* Na2In2GeS6 in Cc, on the r2SCAN+rVV10 structure: LC-ωPBE computed smallest direct band-gap energy Eg,dir 8.39 eV [measured: band gap 3.17 eV (powder, 298 K, UV-vis diffuse reflectance)]
* Na2W2O7 in Cmce: RPBE computed smallest direct band-gap energy Eg,dir 3.89 eV
* LiZnP in F-43m: BLYP computed smallest direct band-gap energy Eg,dir 1.17 eV
* defect chalcopyrite ZnGa2Se4, single point on the r2SCAN geometry: CAM-B3LYP computed smallest direct band-gap energy Eg,dir 4.98 eV [measured: band gap 2.2 eV (defect chalcopyrite, 298 K, approximate)]
* Na2Ti6O13 in C2/m: MS2 computed smallest direct band-gap energy Eg,dir 3.41 eV [measured: band gap 3.5 eV (powder)]
* YAG (Y3Al5O12): PBE0 computed smallest direct band-gap energy Eg,dir 7.05 eV [measured: band gap 8.0 eV]
* CsNO3 in P31: B3LYP computed smallest direct band-gap energy Eg,dir 5.72 eV
* ZnS2 in Pa-3: HSEsol computed smallest direct band-gap energy Eg,dir 2.72 eV